Simulation summary

compound  space group  case  theory  remark  result  expt.
ZrRuCoGa  F-43m, cubic  -  optPBE-vdW  -  elastic stiffness c44 80.63 GPa; Poisson's ratio from the Hill-averaged bulk and shear moduli 0.305; vL (polycrystal) 5.631 km s⁻¹; polycrystalline shear wave velocity 2.983 km s⁻¹; ΘD (elastic) 403.4 K  -
ordered Cs0.5Rb0.5KPtTe2  C2, monoclinic  -  PET-OMat-S (machine-learned potential)  -  cell volume per atom 36 Å³/atom  -
ordered MgGa0.5Al1.5O4  R3m, rhombohedral  under biaxial strain of -1.2% in the (10-10) plane  r²SCAN  -  cell volume per atom 9 Å³/atom  -
Cr2Pd3Pt3  Fmmm, orthorhombic  -  MACE-MPA-0 (machine-learned potential)  not the ground state  ΘD (elastic) 343.9 K  -
Y4Rh3Pt  P4/mmm  +1% biaxial strain in the (110) plane  PBEsol  -  density of states within about 0.2 eV of the Fermi energy 0.500 states/eV per atom; ⟨σ∥⟩ (tension positive) 1.525 GPa  -
ZrSn2Se6  P-31m  -  LDA  doubtful: it includes the strain energy of another functional's geometry  E_form -0.6 eV per atom  -
Ba2CoLiN  P4/mmm, tetragonal  in the unit cell of Ba2CoAgN  BEEF-vdW  -  K0 45 GPa  -
SrAuSn2Ge  I4mm, tetragonal  -  PET-OMAD-S (machine-learned potential)  -  Hill shear modulus 12.49 GPa; E_VRH 34.95 GPa; elastic stiffness c11 70.91 GPa; elastic stiffness c12 57.88 GPa; elastic stiffness c13 47.36 GPa; elastic stiffness c33 72.87 GPa  -
Cd6OTe5  P3m1, trigonal  -  HSE06  -  cell volume per atom 32 Å³/atom  -
WRu2Al6  Fmmm, orthorhombic  -  PET-OMat-S (machine-learned potential)  without LO-TO splitting  top zone-centre optical mode 392 cm-1  -
RbBaHgBi  F-43m, cubic  -  PBEsol  -  lowest optical phonon frequency at Γ (imaginary shown as negative) 35.43 cm-1; extraordinary minus ordinary refractive index 0.000  -
ZnAl4Sb4S  R3m, rhombohedral  in the unit cell of ZnAl4As4S  r²SCAN  -  mh* (harmonic average over directions) 0.280 m₀  -
eta-AuSn4  Ccce, orthorhombic  under biaxial strain of -1% in the (001) plane  r²SCAN  -  density of states within about 0.2 eV of the Fermi energy 0.399 states/eV per atom; E_strain 1.856 meV per atom; ⟨σ∥⟩ (tension positive) -1.155 GPa  -
Nb5Ir4Pd  P4/mmm, tetragonal  -  revTPSS  doubtful: it includes the strain energy of another functional's geometry  E_form -0.5 eV per atom  -
SiTe  Cmc21  started as P21  rev-vdW-DF2  -  Hill shear modulus 18.77 GPa; E_VRH 46.06 GPa; energy relative to the Cmc21 phase -0.120 meV per atom; Poisson's ratio from the Hill-averaged bulk and shear moduli 0.227  -
BaF2  P4/nmm, tetragonal  -  MGGAC  -  theoretical minimum direct band gap 7.332 eV  BaF2 (fluorite, Fm-3m): smallest direct gap 11.0 eV (single crystal, Γ15-Γ1 interband transition, above exciton peak, reflection spectra)
LiGaO2  P63/mmc  -  HSE06  -  theoretical electronic band gap 4.4 eV  LiGaO2 (Pna21): band gap 5.6 eV (powder, optical band gap)
tetragonal BaCu2S2  -  [001]–[100] shear strain: +3.6%  r²SCAN  doubtful: the differences between the cells may be largely numerical noise or rounding  lowest optical phonon frequency at Γ (imaginary shown as negative) 66.54 cm-1  -
Sc3CoGa3Ge2  P-62m  +0.75% uniaxial strain along [1-100]  HSE12s  -  theoretical electronic band gap 0.0 eV  -
Li2AgF3  P-3m1, trigonal  at 6 gigapascals  PBEsol  -  electron band mass 1.09 m₀  -
LaNiAl  P-62m, hexagonal  -  vdW-DF2  -  cell volume per atom 22 Å³/atom  -
Mg3Pd4Ga2  P-3m1  +1.2% biaxial strain in the (0001) plane  r²SCAN  -  strain perpendicular to the (0001) plane -0.890 %  -
U3RuRh2Sn3  P-6, hexagonal  under biaxial strain of +1.5% in the (0001) plane  PBEsol  -  theoretical electronic band gap 0.0 eV  -
Ag2Au6GeSb  C2, monoclinic  -  HSE06  -  cell volume per atom 18 Å³/atom  -